DFT results

According to DFT (PBEsol), rhombohedral ordered Na0.5Li0.5NbO3 in R3, no. 146 (under biaxial strain of -0.75% in the (11-20) plane) has a cell length c of 13.70 Å, a density of 4.610 g/cc, a mean nearest-neighbor separation of 1.954 Å, a distance from niobium to the closest atom in its first coordination shell of 1.878 Å, a first-shell Nb bond distance (max.) of 2.117 Å and a perpendicular strain ε⊥ along the (11-20) normal of 0.473 %.

At the DFT-LDA level, tetragonal zirconium orthogermanate in I-4m2, no. 119 (remark: doubtful) shows a hole effective mass (harmonic mean over directions) of 5.123 m_e.

At the r2SCAN+rVV10 level, tetragonal NiPtZr2Ge2 in P-4m2, no. 115 (using the Ti2PtNiGe2 cell parameters) shows a hole effective mass (harmonic mean over directions) of 0.473 m_e.

At the mBJ level, monoclinic Al3Ga3As5Sb in Cm, no. 8 (under biaxial strain of -1% in the (001) plane) shows a hole effective mass (harmonic mean over directions) of 0.250 m_e.

At the PBE0@PBE level, tetragonal AgLi5O2S in P4/mmm, no. 123 ([100] axis strained uniaxially by +1.5%) shows a computed minimum direct band gap of 4.273 eV.

In experiments on LuTaO4 (P2/c), the volume is 11.92 Å³/atom (diffraction). At the rSCAN level, LuTaO4 in P-4m2 shows a mean atomic volume of 11.1 Å^3/atom.

According to PBE+U, monoclinic Ni2OTe in P21/m, no. 11 has a net magnetization of 0.14 μB/atom.

According to MACE-MPA-0 (machine-learned potential), Zn2SeTe in P3m1 has an isotropic shear modulus μ (Hill approximation) of 21.70 GPa, an isotropic Young's modulus in the Voigt–Reuss–Hill (VRH) scheme of 56.69 GPa, a single-crystal elastic constant C11 of 79.70 GPa, a single-crystal elastic constant C12 of 38.82 GPa, a single-crystal elastic constant C13 of 26.38 GPa and a single-crystal elastic constant C33 of 95.41 GPa.

At the AM05 level, LaTiO2Se in P4/mmm shows a mean atomic volume of 16.0 Å^3/atom.

At the DFT (PBE) level, Cu2O in Pn-3m (+1.5% uniaxial strain along [001], other dimensions held) shows a lowest optical phonon frequency at Γ (imaginary shown as negative) of 67.73 1/cm.

According to DFT (PBEsol), monoclinic ordered Ge0.5Si0.5O2 in P21/c, no. 14 has a mean atomic volume of 8.6 Å^3/atom.

According to PBE+D3(BJ), CuAu-ordered Ga0.5Al0.5As (uniaxial strain ∥ [100]: +3%, transverse dimensions constant) has a computed energy band gap of 0.85 eV.

At the rigid-ion Morse (force field) level, cubic Fe4NiMgO8 in F-43m, no. 216 shows a lowest optical phonon frequency at Γ (imaginary shown as negative) of 144.6 1/cm.

According to DFT (PBEsol), rhombohedral Cu3Pt in R-3m, no. 166 has a mean atomic volume of 12.5 Å^3/atom.

At the DFT (PBEsol) level, tetragonal GaRuLa2O6 in I4/m, no. 87 shows a mean atomic volume of 11.9 Å^3/atom.

According to DFT-LDA, LiMgAuSn in F-43m (remark: doubtful) has an average Fermi velocity of 7.854 10⁵ m/s.